Simulation summary

compound & symmetry & system & functional & remark & result & observed \\
\hline
SnSi2C3 & P3m1 & neutral V_{Si} defect (site 2 of 2), 24 atoms per supercell, pure elements as reference & MS2 & doubtful: it includes the strain energy of another functional's geometry & energy of formation 6.27 eV & - \\
MoP & P-6m2 & (11-20) surface, 6.4 Å film & rev-vdW-DF2 & - & calculated band-gap energy 0.00 eV & bulk MoP (P-6m2): band gap 0 eV (a metal, no gap) \\
Zn2SSe & P3m1 & (11-20) face, 5.8 Å thin film & PBEsol & - & calculated band-gap energy 2.55 eV & - \\
wurtzite MgTe & P63mc & neutral V_{Mg} defect, tellurium-rich, 36 atoms/cell & AM05 & doubtful: it includes the strain energy of another functional's geometry & energy of formation 2.31 eV & - \\
NbTi3Si3Ge & Pm & neutral Ge_{Si} defect (site 3 of 3), 32 atoms per supercell, pure elements as reference & PBEsol & - & energy of formation 0.26 eV & - \\
FeCo2Ni & P4/mmm & - & PBEsol & - & mean density of states in a window of roughly ±0.4 eV centred on EF 0.982 states/eV per atom; VRH shear modulus G 106.8 GPa; VRH Young's modulus 277.6 GPa; elastic stiffness c11 308.1 GPa; elastic stiffness c12 199.2 GPa; elastic stiffness c13 193.0 GPa & - \\
hcp Li & - & (0001) face, 12.7 Å thin film & LDA & - & work function 3.44 eV & Li (Im-3m): work function 2.93 eV \\
ScIn3N4 & P-43m & - & LDA & - & ΔH_mix relative to ScN (F-43m) and InN (F-43m) 5.944 meV atom⁻¹ & - \\
HgZn4S5 & R3m & - & SevenNet-0 (machine-learned potential) & - & VRH shear modulus G 25.47 GPa; VRH Young's modulus 67.52 GPa; elastic stiffness c11 103.9 GPa; elastic stiffness c12 47.05 GPa; elastic stiffness c13 40.63 GPa; elastic stiffness c33 116.8 GPa & - \\
TiNbO4 & I-4m2 & - & PBEsol & - & magnetization M 0.09 μB per atom & - \\
ScV4N5 & P4/mmm & - & PBEsol & - & volume per atom 15.0 Å³ per atom & - \\
InGaAl10As12 & Amm2 & - & HSE06+D3(BJ)-ATM & doubtful: it includes the strain energy of another functional's geometry & ΔH_mix relative to GaAl5As6 (Pmm2) and InAl5As6 (Pmm2) 0.584 meV atom⁻¹ & - \\
BiSbS3 & R3m & sheet, 1 layer & r²SCAN+rVV10 & - & calculated band-gap energy 1.13 eV & - \\
BaSrO2 & P4/mmm & (110) face, 10.9 Å thin film & PBE+rVV10L & - & ionisation energy 3.11 eV & - \\
Ga2CO & P3m1 & (11-20) face, 8.3 Å thin film & r2SCAN & - & work function 5.20 eV & - \\
Sr2H3I & P-3m1 & Te_{I} defect, sublattice concentration 1/4 & PBE & - & a 4.256 angstrom; unit-cell edge length c 7.648 angstrom; average distance from the impurity site to the 20 nearest atoms 3.796 angstrom; relative change in mean atomic volume -0.572 % & - \\